Computed values

compound, symmetry, system, experiment, functional, remark, V/N [Å3/atom]
cubic LaAlH6 (lanthanum aluminum hydride), Fm-3m, -, -, HSE06 hybrid DFT, -, 15.9
triclinic ordered NaAlSe1.5S0.5, P1, -, -, HSE06 hybrid DFT, -, 25.3
BaCa4Te5, C2/m, -, -, MACE-MPA-0 (machine-learned potential), -, 35.1
orthorhombic ordered Ga0.6Al0.4As0.8Sb0.2, Imm2, -, -, r2SCAN meta-GGA, -, 24.0
Gd2MnCo2, Immm, -, -, MACE-MPA-0 (machine-learned potential), not the ground state, 18.6
orthorhombic Ti2MoAl3 intermetallic, Cmmm, -, -, N12, -, 15.4
orthorhombic Sc2Ni2Ga intermetallic, Immm, -, -, PET-OMat-S (machine-learned potential), -, 16.0
trigonal ordered In0.5Al1.5BSb3, P3m1, -, -, r²SCAN+D4, -, 26.1
monoclinic TiZn5 intermetallic, P2/m, -, -, PET-OMAD-S (machine-learned potential), -, 14.2
rhombohedral molybdenum trioxide, R-3c, -, MoO3 (Pnma): volume 12.68 Å³/atom (diffraction), r2SCAN meta-GGA, -, 12.7
CsTlCu2Br3Cl, P1, -, -, PET-MAD-S 1.6+D3(BJ) (machine-learned potential), -, 32.2
HfZrSi4C6, Cm, -, -, DFT (PBEsol), -, 12.0
cubic ZrZnGa intermetallic, F-43m, -, -, PET-OMat-S (machine-learned potential), -, 19.1
tetragonal ordered MgSe0.5S0.5, P4/mmm, 1/1 SL, -, r2SCAN meta-GGA, -, 19.0
Ti2Ag, I4/mmm, -2% uniaxial strain along [100], -, MACE-MPA-0 (machine-learned potential), -, 17.1
BaSi2, P6/mmm, +0.5% uniaxial strain along [11-20], unstrained BaSi2 (P6/mmm): volume 26.87 Å³/atom (diffraction), DFT (PBEsol), -, 24.2
orthorhombic WRu2Cu intermetallic, Cmcm, -, -, r2SCAN meta-GGA, -, 13.6
cubic boron phosphide, -, -, volume 11.77 Å³/atom (diffraction), r2SCAN meta-GGA, -, 11.6
trigonal Ge5SnS5Te, P3m1, ε_biax = -1.2% in the (0001) plane, -, rVV10, -, 24.8
rhombohedral RhAl3S6 (rhodium aluminum sulfide), R-3, -, -, vdW-DF2, -, 19.0
15R-ZnS, R3m, -4.5% uniaxial strain along [1-100], "unstrained ZnS (15-layer polytype, R3m): volume 19.85 Å³/atom (diffraction)", Stillinger-Weber (force field), -, 19.6
tetragonal KNa2VSe4 (potassium sodium vanadium selenide), I-42m, -, -, PET-MAD-S 1.6+D3(BJ) (machine-learned potential), -, 28.2
LaSc2Ni, P4/mmm, -, -, HSE06 hybrid DFT, -, 23.1
cubic carbon, Fd-3m, -, "volume 5.67 Å³/atom (293 K, diffraction)", r2SCAN meta-GGA, -, 5.7